| Formula | Symmetry | Theory | Remark | Result | measured |
|---|---|---|---|---|---|
| DyNi2Ga | Pna21 | r2SCAN | - | density 9.28 g/cm³; energy above competing phases 15 meV/atom; states at Fermi level 0.69 per eV per atom | - |
| Gd2O3 | Ia-3 | r2SCAN | - | share of the heat-carrying phonons' scattering that is by four-phonon collisions at 300 K by the Boltzmann equation in r2SCAN 3.0 % | - |
| Zr2Zn2In | Cmmm | r2SCAN | - | formation energy -0.4 eV per atom | - |
| alpha-Ta2C | - | r2SCAN | - | phonon-limited resistivity at 300 K along the best direction in r2SCAN 11.96 μΩ cm; ratio of the highest to the lowest resistivity by direction in r2SCAN 1.26; phonon-limited resistivity at 77 K by Ziman's formula in r2SCAN 1.83 μΩ cm; rise of the phonon-limited resistivity with temperature at 300 K in r2SCAN 0.408 % per K; Drude lifetime of the electrons at 300 K in r2SCAN 23.8 fs; plasma energy in r2SCAN 3.85 eV | - |
| LiSrIn4 (100) | Cmcm | r2SCAN | - | surface energy 0.6 J/m² | - |
| Rb2SeO4 | Pnma | r2SCAN | - | volume 19 Å³ per atom | volume = 19.18 Å³/atom (diffraction) |
| Ag2GaAlSe2S2 | C2 | HSE06 | - | theoretical least direct gap 2.31 eV; theoretical band gap with spin-orbit coupling 2.28 eV | - |
| double perovskite Sr2ScNbO6 | P21/c | r²SCAN+rVV10 | - | formation energy -3.5 eV per atom | - |
| LaTa7O19 | P-6c2 | r²SCANh | - | volume 12 Å³ per atom | - |
| Sb3O7F | Cmmm | r²SCAN+rVV10 | - | density 6.34 g/cm³; energy above competing phases 42 meV/atom; cohesive energy 4.22 eV/atom | - |
| Ti(CO3)2 | Pa-3 | r2SCAN | - | bulk modulus 60 GPa | - |
| Ca3Cu4Zn4 (110) | I-43m | r2SCAN | - | surface energy 1.1 J/m² | - |
| Ga4SiO8 (10-1) | C2/m | r2SCAN | - | surface energy 1.1 J/m² | - |
| Fe8Co2Ga (110) | C2/m | r2SCAN | - | surface energy 2.5 J/m² | - |
| SmThN2 | R-3m | the Hubbard-I limit (on PBEsol, with multiplets scaled to measurement) | - | f ion's valence in the Hubbard-I limit 3; energy to bring an electron from the filled bands into the f shell, in the Hubbard-I limit 1.8 eV | - |
| antiperovskite Ni3ZnC | - | r2SCAN | the magnetic order is undecided | largest atomic moment 0.11 μB; magnetisation 0.08 T; size of the spin polarisation at Fermi level 52 %; lead of parallel spins over the best other order 1 meV per magnetic atom | - |
| NiPdGe2 | P21/m | r2SCAN | - | formation energy -0.3 eV per atom | - |
| Ti5Ir | Cmmm | r2SCAN | - | theoretical band gap 0.0 eV | - |
| SrCaPd | P21/c | r2SCAN | - | ratio of the second-greatest to the greatest of the three principal plasma energies 0.98; share of sunlight that a flat surface absorbs 40 %; transmittance of daylight through a film 10 nm thick 53 %; plasmonic quality −ε1/ε2 at 633 nm 0.89; reflectance at 633 nm 62 %; contrast of the reflectance between polarisations at 633 nm 7 points | - |
| ThTl3 | Pm-3m | r2SCAN | - | magnetic moment 0.0 μB per atom | - |
| ordered GaSb0.25P0.75 | Amm2 | r²SCAN+rVV10 | - | density 4.65 g/cm³; energy above competing phases 69 meV/atom; cohesive energy 3.56 eV/atom | - |
| hexagonal Mg3BN3 | - | r2SCAN | - | static dielectric constant 9 | - |
| SnNb2O6 | C2/c | r2SCAN | - | electronic permittivity by r2SCAN 6.31 | - |
| MnNi3Ga | I4/m | r2SCAN | - | volume 12 Å³ per atom | - |
| ordered K0.5Na0.5MgSi2O5F | C2/m | PBEsol | - | density 2.86 g/cm³; energy above competing phases -26 meV/atom | - |
| K3Nb(O2)4 | I-42m | at 1064 nm, r²SCAN carried to HSE06's gap by Miller's rule | - | largest d for like polarisations at 1064 nm 0.52 pm/V; powder's d at 1064 nm 0.38 pm/V; phase-matched d²/n³ at 1064 nm 0.00 pm²/V² | - |
| Ba3Ca2Si2N6 (111) | C2/c | r2SCAN | - | surface energy 1.0 J/m² | - |
| Li5Fe3As2O10 | P1 | r²SCAN+U | - | bulk modulus 100 GPa | - |
| lambda-PrBO3 (211) | - | r2SCAN | - | surface energy 1.0 J/m² | - |
| Sr2PtGa | R3m | r2SCAN | - | width of the hyperbolic range of photon energy 0.00 eV; chroma C* 7; lightness L* 75; redness a* 6; yellowness b* 3; least plasma energy over polarisations 3.76 eV | - |
| CuHg2AlS4 | I-4 | r²SCAN+rVV10 | - | volume 21 Å³ per atom | - |
| BaCa2Y6O12 | P-6 | DD-r²SCANH with spin-orbit coupling | - | excess of the least direct gap over the band gap by DD-r2SCANH 0.00 eV | - |